DFT results

We ran PET-OMat-S (machine-learned potential) on Sc₁₀Bi₃Sb₅Te₂ [Amm2] and found that its volume per atom is 26 A^3/atom.
When Cr_W⁰ in WCrB [Pnma] (24-atom cell) is calculated with HSE12, the density of states within about 0.4 eV of the Fermi energy is 0.399 states/eV per atom.
We ran HSE06 hybrid DFT on Bi substituting for Sr in BaSr2AlO4F [I4/mcm] (1 in 8) (remark: doubtful) and found that its largest on-site spin moment is 0.205 μB.
We ran DFT (PBEsol) on Zr₄Ta₂C₅ [C2/m] and found that its θ_D from elastic constants is 584.0 K.
When Va_Ge⁰ (site 2 of 2) in ordered Ge₀.₂₅Si₀.₇₅ [P31m] (72-atom cell) is calculated with HSE06 hybrid DFT (remark: doubtful), the calculated widest band gap in the vicinity of the Fermi level is 0.305 eV.
We ran r2SCAN meta-GGA on Sc₃RhGa₃Si₂ [P31m] and found that its density of states within about 0.4 eV of the Fermi energy is 0.308 states/eV per atom.
When FeCo5Ni2 [I4/mmm] is calculated with r²SCAN+rVV10 (remark: doubtful: it includes the strain energy of another functional's geometry), the formation enthalpy is 0.0 eV/atom.
We ran r2SCAN meta-GGA on a neutral Ni vacancy (next to 6 Ge, 4 Ni and 1 Pt) in PdNi5PtGe4 [P3m1] (33-atom cell, from the pure elements) and found that its formation energy is 0.7 eV.
We ran r2SCAN meta-GGA on Br substituting for S (next to 4 Ba and 2 La) in Ba5La3S8 [R-3m] (1 in 16) and found that its lattice parameter along the a axis is 8.722 angstrom, its c lattice constant is 21.71 angstrom, its average distance from the dopant site to its 6 nearest neighbors is 3.219 angstrom and its relative change in volume per atom is 0.575 %.
When Be_Ga (next to 3 As and 1 P) in InGa₃PAs₃ [Pmm2] (1 in 12) is calculated with HSE06 hybrid DFT (remark: doubtful), the energy of substitution is 1.1 eV.
We ran PET-OMAD-S (machine-learned potential) on Hg_Zn in Ti₅ZnGa₂ [C2/m] (1 in 4) and found that its energy of substitution is 0.0 eV.
We ran r²SCAN+rVV10 on La₂Ni₄Sb₂CN [C2/m] and found that its density of states within about 0.4 eV of the Fermi energy is 0.672 states/eV per atom and its ΔH_mix relative to LaNi₂SbN (Cmcm) and LaNi₂SbC (Cmcm) is 1.661 meV atom⁻¹.
In experiments on ZnO (P63mc), the volume is 11.80 Å³/atom (diffraction). We ran DFT (PBEsol) on rock-salt ZnO [Fm-3m] and found that its volume per atom is 10 A^3/atom.
We ran HSE06 hybrid DFT on Cl_S (3-fold site) in LiMn₃S₄F₂ [P-3m1] (1 in 12) (remark: doubtful: it includes the strain energy of another functional's geometry) and found that its energy of substitution is -0.7 eV.
When As_Pb (5-fold site) in ordered Cs₀.₇₅Na₀.₂₅Pb [P2₁/m] (1 in 16) is calculated with BEEF-vdW, the calculated HOMO-LUMO energy gap ΔE_HL is 0.000 eV.
When Be_Cr in C11b Cr₂Al [I4/mmm] (1 in 18) is calculated with DFT (PBEsol), the density of states within about 0.4 eV of the Fermi energy is 0.745 states/eV per atom.
We ran HSE06 hybrid DFT on Va_Zr⁰ (site 1 of 2) in Zr₂TiGeO₈ [Imm2] (36-atom cell) (remark: doubtful) and found that its calculated widest band gap in the vicinity of the Fermi level is 1.426 eV, its calculated HOMO-LUMO energy gap ΔE_HL is 1.244 eV, its total spin magnetic moment of the cell is 2 μB and its largest on-site spin moment is 1.170 μB.
When a (11-20) slab of La₂CoAlO₆ [R-3] (8.0 Å film) is calculated with HSE06 hybrid DFT, the mean NN distance is 1.959 angstrom, the slab thickness d between the centres of the outermost atoms is 7.366 angstrom and the minimum nearest-neighbour distance is 1.801 angstrom.
When Pb₂CdTe₃ [Immm] is calculated with r2SCAN meta-GGA, the θ_D from elastic constants is 172.7 K.
When Sr_Ba⁰ in ordered Ba₀.₅Sr₀.₅Al₂ [F-43m] (24-atom cell, from the pure elements) is calculated with vdW-DF2, the formation energy is -0.2 eV.
We ran HSE06 hybrid DFT on Va_S⁰ (site 1 of 3) in a sheet of Bi₅SbS₃Te₆ (30-atom cell, from the pure elements) (remark: doubtful: it includes the strain energy of another functional's geometry) and found that its formation energy is 1.3 eV.
When a (010) slab of In₃Al₂NP₄ [Cm] (5.9 Å film) is calculated with MACE-MPA-0+D3(BJ) (machine-learned potential), the E_surf is 1.0 J/m².
When Va_Hf⁰ in SrHfZr₂N₄ [R3m] (32-atom cell) is calculated with DFT (PBEsol), the density of states within about 0.4 eV of the Fermi energy is 0.184 states/eV per atom.
When Lu_W in WAl₅ [P6₃22] (1 in 8) is calculated with rev-vdW-DF2, the density of states within about 0.4 eV of the Fermi energy is 0.254 states/eV per atom.